{"compound": "Zr4Ru3Cu", "space_group": "Pmmm", "method": "r2SCAN", "remark": "metallic, and in good metals electrons carry most of the heat", "B/G ratio": 2.71, "speed of longitudinal sound waves [km/s]": 5.42, "shear-wave speed cs [km/s]": 2.70, "average acoustic velocity [km/s]": 3.02, "Debye temperature [K]": 348, "κL,min [W m⁻¹ K⁻¹]": 0.90}
{"compound": "MnSbS2Cl", "space_group": "Pnma", "method": "r2SCAN+rVV10", "average atomic basin volume of manganese from Bader analysis [Å3]": 11.4, "average atomic basin volume of antimony from Bader analysis [Å3]": 21.3, "average atomic basin volume of sulfur from Bader analysis [Å3]": 24.7, "average atomic basin volume of chlorine from Bader analysis [Å3]": 26.7}
{"compound": "Ti3Pd4P4", "space_group": "Pm", "method": "r2SCAN", "ωp [eV]": 1.09, "RMS Fermi velocity [×10⁵ m/s]": 1.89, "ρ0 × λ [×10⁻¹⁶ Ω m²]": 87.4, "min. plasma freq. [eV]": 0.90, "maximum plasma frequency [eV]": 1.35, "electrical resistivity times electron mean free path (ρ·λ) for transport along the best axis [×10⁻¹⁶ Ω m²]": 63.9}
{"compound": "Mn4Co5Ga", "space_group": "P4/mmm", "method": "r2SCAN", "shear modulus [GPa]": 111, "elastic modulus [GPa]": 279, "lateral contraction ratio ν": 0.26, "theoretical density [g/cm³]": 8.37, "bulk modulus of elasticity [GPa]": 191, "A^U": 0.45}
{"compound": "Ca2Ga2GeO7", "space_group": "P2_1", "method": "r2SCAN", "bulk modulus [GPa]": 94}
{"compound": "ZrNb3Ir6", "space_group": "P2_1/m", "method": "r2SCAN", "minimum Nb–Ir interatomic distance [Å]": 2.68, "nearest-neighbour Ir–Ir distance [Å]": 2.70, "minimum Zr–Ir interatomic distance [Å]": 2.75}
{"compound": "Sc2RhPt3Si4", "space_group": "P-4m2", "method": "r2SCAN", "calculated band gap with SOC [eV]": 0.00}
{"compound": "Suzuki-type Li6MgBr8", "method": "r2SCAN shifted to the HSE06 gap", "direct absorption onset at α = 10 μm⁻¹ [eV]": 6.89, "direct contribution to the absorption coefficient at 589 nm [per μm]": 0.00, "ideal solar cell efficiency η (thickness L = 0.5 μm, direct absorption) [%]": 0.0}
{"compound": "UH4C8O6", "space_group": "P-1", "method": "r2SCAN+rVV10", "volume per atom [Å³/atom]": 11, "experiment": "volume 11.97 Å³/atom (293 K, diffraction)"}
{"compound": "Y3MoO7", "space_group": "C2221", "method": "r2SCAN+U", "average atomic basin volume of yttrium from Bader analysis [Å3]": 12.4, "average atomic basin volume of molybdenum from Bader analysis [Å3]": 9.6, "average atomic basin volume of oxygen from Bader analysis [Å3]": 13.9}
{"compound": "CsK2LiH4", "space_group": "Cmcm", "method": "r2SCAN", "effective mass of electrons along the crystallographic a axis [mₑ]": 0.59, "electron mass parallel to the c-axis [mₑ]": 0.69, "electron m* (∥ b) [mₑ]": 0.70}
{"compound": "SrCuGa2Al", "space_group": "I-4m2", "method": "r2SCAN", "magnitude of CQ(Cu) [MHz]": 3.60, "highest NQR transition frequency for Cu [MHz]": 1.80, "principal component of the electric field gradient at the gallium site [×10²¹ V/m²]": -2.45, "gallium electric field gradient (EFG) asymmetry parameter": 0.15, "magnitude of CQ(Ga) [MHz]": 10.1, "highest NQR transition frequency for Ga [MHz]": 5.08}
{"compound": "Hf2TaZn", "space_group": "P4/mmm", "method": "r2SCAN", "interband contribution to ε2 at 0.5 eV": 48, "interband contribution to ε2 at 0.75 eV": 33, "interband contribution to ε2 at 1 eV": 17, "interband contribution to ε2 at 1.25 eV": 15, "interband contribution to ε2 at 1.5 eV": 20, "interband contribution to ε2 at 2 eV": 19}
{"compound": "HoFe6Ge6", "space_group": "Cmcm", "method": "r2SCAN", "ΔEf [eV/atom]": -0.2}
{"compound": "V2FeGa", "space_group": "Ama2", "method": "r2SCAN", "nearest-neighbour V–V distance [Å]": 2.32, "minimum V–Fe interatomic distance [Å]": 2.33, "minimum Fe–Ga interatomic distance [Å]": 2.59}
{"compound": "HfTeS", "space_group": "C2/m", "method": "r2SCAN+rVV10", "theoretical density [g/cm³]": 6.69}
{"compound": "Rb2PbF6", "space_group": "P-3m1", "method": "r2SCAN shifted to the HSE06 gap", "refractive index in the long-wavelength limit": 1.52, "optical permittivity ε_opt": 2.31, "RI at 589 nm": 1.53, "long-wavelength birefringence": 0.025, "birefringence at 589 nm": 0.026, "Abbe number": 53}
{"compound": "NbNi5", "space_group": "Cmmm", "method": "r2SCAN", "volume per atom [Å³/atom]": 12}
{"compound": "Fe2Pt2Cu3", "space_group": "C2/m", "method": "r2SCAN", "C11 [GPa]": 286, "C12 [GPa]": 179, "C13 [GPa]": 132, "C22 [GPa]": 217, "C23 [GPa]": 159, "C33 [GPa]": 246}
{"compound": "Ca2LaGa6", "space_group": "P6/mmm", "method": "r2SCAN", "ħω_p (intraband, unscreened) [eV]": 2.86, "lowest plasmon excitation energy [eV]": 13.10, "Q_LSP (−ε′/ε″) at 633 nm": 0.06, "absorptance averaged over the solar spectrum in the opaque limit [%]": 50, "visible transmittance T_vis at a film thickness of 10 nm [%]": 35, "spectral extent of optical hyperbolicity [eV]": 0.00}
{"compound": "CoRhZnSn", "space_group": "F-43m", "method": "r2SCAN", "real part of the dielectric constant at a wavelength of 633 nm": -4.2, "optical dielectric constant (imaginary part, 633 nm)": 17}
{"compound": "Cs3RbCr2O8", "space_group": "P-3m1", "method": "r2SCAN", "energy above hull (E_hull) [meV per atom]": 16, "cohesive energy [eV/atom]": 4.47, "theoretical density [g/cm³]": 4.03}
{"compound": "AgTe4Se7", "space_group": "Cm", "method": "r2SCAN+rVV10", "principal component of the electric field gradient at the silver site [×10²¹ V/m²]": -9.20, "silver electric field gradient (EFG) asymmetry parameter": 0.12}
{"compound": "Pd8Si2Se", "space_group": "C2/m", "method": "r2SCAN", "mean Bader charge on palladium atoms [e]": -0.22, "mean Bader charge on silicon atoms [e]": 1.00, "mean Bader charge on selenium atoms [e]": -0.22}